Simulation summary

AgAu2Pd6 (space group C2/m, No. 12), (100)-oriented surface, 8.4 Å film
functional: TM
workfunction: 5.0 eV

TiAg2Li2S4 (space group I-42m, No. 121), vanadium incorporated on the Ti sublattice, 1 in 4
functional: r²SCAN+D3(BJ)-ATM
substitution energy E_sub: 1.9 eV

AlFe2Ta (space group P4/mmm, No. 123), neutral point defect Ta_Al, 32-atom cell
functional: r²SCAN
remark: doubtful: the moment doesn't fit the electron count, so bands are partly filled on this k-mesh
total magnetization of the cell: 1.562 Bohr magnetons
largest local magnetic moment (spin contribution): 0.226 Bohr magnetons

NiCuTe (space group F-43m), (110) surface, 10.2 Å film
functional: LDA
remark: doubtful: it includes the strain energy of another functional's geometry
surface energy: 1.0 J/m²

ZrHfCSb (space group P-3m1, No. 164), (11-20)-oriented surface, 6.8 Å film
functional: HSE12s
workfunction: 3.8 eV

YMg5Ca2 (space group I4/mmm, No. 139)
functional: r²SCAN
enthalpy of formation: -0.1 eV atom⁻¹

ordered Na0.5Li0.5O (space group P-6m2, No. 187)
functional: OFR2
formation energy referenced to the P-6m2 phases of LiO and NaO: 178.8 meV/atom

Al2S2Se (space group C2/m, No. 12), two-dimensional crystal, 2 layers
functional: HISS
ionization energy: 6.8 eV

Bi3CuO6 (space group P2/m, No. 10), (110)-oriented surface, 12.6 Å film
functional: vdW-DF3-opt2
theoretical band-gap energy: 0.4 eV

Pt2Pd2Ni5 (space group C2/m), (100) surface, 10.4 Å film
functional: r²SCAN
density of states within about 0.2 eV of the Fermi energy: 0.953 states/eV per atom
spin polarization around the Fermi energy: -69.05 %
largest local magnetic moment (spin contribution): 1.022 Bohr magnetons

AlCsCl4 (space group Pnma, No. 62)
functional: HSE06
theoretical largest spacing between adjacent energy levels near the Fermi level: 6.815 eV
theoretical energy separation between the highest filled and lowest empty states: 6.815 eV

Mg5Sb (space group Cmmm, No. 65), (100)-oriented surface, 11.1 Å film
functional: r²SCAN
mean nearest-neighbour (NN) spacing: 3.123 Å
film thickness t from the outermost nuclear positions: 9.251 Å
minimum interatomic distance: 3.067 Å

ordered Hf0.5Zr0.25Ti0.25O2 (space group Pm, No. 6)
functional: PBEsol
lattice parameter a: 5.506 Å
cell parameter along the b axis: 3.273 Å
c-axis lattice parameter: 6.376 Å
β (conventional cell): 93.90 degrees

SrSb2 (space group P2_1/m, No. 11), point defect La_Sr, 1 in 8
functional: r²SCAN
density of states within about 0.4 eV of the Fermi energy: 0.298 states/eV per atom

NaPSe3 (space group C2/m)
functional: PBEsol
V/N: 25 Å³ per atom

TaNb3Mo4 (space group Pmmm), Pb substituting for Mo (next to 4 Nb and 4 Ta), 1 in 16
functional: r²SCAN
lattice parameter a: 3.229 Å
cell parameter along the b axis: 4.587 Å
c-axis lattice parameter: 9.142 Å
average nearest-neighbor distance at the 8-coordinate dopant site: 2.895 Å
ΔV_atom/V_atom: 1.538 %

WNb2Si2 (space group P4/mbm, No. 127), (101)-oriented surface, 9.3 Å film
functional: BEEF-vdW
theoretical band-gap energy: 0.0 eV

FeAuSb4 (space group P21/c), (010) surface, 12.8 Å film
functional: HSE06
density of states within about 0.2 eV of the Fermi energy: 0.316 states/eV per atom
spin polarization around the Fermi energy: 11.70 %
largest local magnetic moment (spin contribution): 2.558 Bohr magnetons

Pb6S2SeTe3 (space group C2, No. 5), neutral point defect O_i, 36-atom cell, from the pure elements
functional: MACE-MPA-0 (machine-learned potential)
energy of formation: -0.9 eV

Sb2SeTe2 (space group P-1)
functional: r²SCANh
theoretical largest spacing between adjacent energy levels near the Fermi level: 0.593 eV
theoretical energy separation between the highest filled and lowest empty states: 0.593 eV
experiment: Sb2SeTe2 (alloy, R-3m): band gap 0.24 eV (300 K, infrared transmission)

Sn2PdLa8 (space group C2/m, No. 12)
functional: HSE06
remark: doubtful: it includes the strain energy of another functional's geometry
enthalpy of formation: -0.5 eV atom⁻¹

Ga6N2P3As (space group P3m1, No. 156), neutral point defect Vac_P (site 1 of 3), 36-atom cell, from the pure elements
functional: r²SCAN
energy of formation: 3.1 eV

MoYBa2O6 (space group Fm-3m, No. 225), (110)-oriented surface, 5.9 Å film
functional: PBEsol
workfunction: 3.1 eV

Ti2Fe3Pt4 (space group C2/m), (001) surface, 15.3 Å film
functional: HISS
remark: doubtful: it includes the strain energy of another functional's geometry
surface energy: 1.9 J/m²